DFT results

Measurements on unstrained AlPO4 (P3121) find a volume of 12.86 Å³/atom (diffraction). Calculations on berlinite (aluminum phosphate) [P3₁21, #152] (+1.6% biaxial strain in the (0001) plane) with CHGNet 0.3.0+D3(BJ) (machine-learned potential) yield a volume of 13.2 Å³/atom.